{"formula": "rhombohedral ScGaMgO4", "sg": "R3m", "xc": "GGA-PBE", "mean atomic volume [Å3/atom]": 11.7}
{"formula": "ScAl3N4", "sg": "P-43m", "xc": "rVV10", "harmonic mean of the directional hole effective masses [mₑ]": 2.117}
{"formula": "MgP2SnS6", "case": "freestanding sheet, -0.8% biaxial strain in its plane", "xc": "HSE06@PBE", "theoretical smallest valence-to-conduction band gap at the same k-point [eV]": 3.138}
{"formula": "trigonal Zn2SeTe", "sg": "P3m1", "xc": "PBEsol+U", "lowest Γ-point phonon frequency excluding acoustic modes (imaginary reported as negative) [1/cm]": 44.18}
{"formula": "2H-aluminum phosphide", "xc": "WC", "harmonic mean of the directional hole effective masses [mₑ]": 0.427}
{"formula": "monoclinic Ta4VC5", "sg": "C2/m", "case": "at 9 GPa", "xc": "GGA-PBE", "electronic density of states near the Fermi level (within about 0.2 eV) [states/eV per atom]": 0.359}
{"formula": "hexagonal CaIn2P2", "sg": "P6_3/mmc", "xc": "RPBE", "mean atomic volume [Å3/atom]": 26.3, "experimental value": "volume = 24.39 Å³/atom (90 K, diffraction)"}
{"formula": "GeIn3SbS7", "sg": "P3m1", "case": "on the lattice of GeBi3SbS7", "xc": "HSE03", "theoretical smallest valence-to-conduction band gap at the same k-point [eV]": 1.306}
{"formula": "cubic NiTe2 (nickel ditelluride)", "sg": "Pa-3", "xc": "LDA", "ΔEf [eV per atom]": -0.12, "experimental value": "NiTe2 (P-3m1): formation enthalpy = -0.304 eV/atom (298 K)"}
{"formula": "orthorhombic MgZnSiO4", "sg": "Imma", "xc": "rigid-ion Morse (force field)", "remark": "without LO-TO splitting", "highest Γ-point phonon frequency [1/cm]": 885}
{"formula": "PbSe", "sg": "Cmcm", "xc": "LDA", "mean atomic volume [Å3/atom]": 26.6, "experimental value": "PbSe (Fm-3m): volume = 28.45 Å³/atom (120 K, diffraction)"}
{"formula": "B2 RuAl", "sg": "Pm-3m", "xc": "GGA-PBE", "electronic density of states near the Fermi level (within about 0.2 eV) [states/eV per atom]": 0.806, "Fermi-surface average of vF [10⁵ m/s]": 5.481}
{"formula": "hexagonal CdO (cadmium oxide)", "sg": "P6_3/mmc", "xc": "PET-OMAD-S (machine-learned potential)", "bulk modulus B0 [GPa]": 133, "experimental value": "CdO (halite, Fm-3m): bulk modulus = 148 GPa (static compression)"}
{"formula": "HfTi3Si2Ge2", "sg": "Pm", "case": "-2.25% biaxial strain in the (001) plane", "xc": "r²SCAN", "electronic density of states near the Fermi level (within about 0.2 eV) [states/eV per atom]": 0.307, "ΔE vs. the undeformed cell [meV atom⁻¹]": 14.33, "⟨σ∥⟩ (tension positive) [GPa]": -6.345}
{"formula": "monoclinic NbS2Cl2", "sg": "C2/m", "case": "-0.8% uniaxial strain along [100]", "xc": "PBE+D3(BJ)", "harmonic mean of the directional hole effective masses [mₑ]": 2.170, "ΔE vs. the undeformed cell [meV atom⁻¹]": 0.458, "uniaxial stress (+ tensile, − compressive) [GPa]": -0.530}
{"formula": "orthorhombic TiGeO4", "sg": "Cmmm", "xc": "r²SCAN", "remark": "without LO-TO splitting", "highest Γ-point phonon frequency [1/cm]": 826}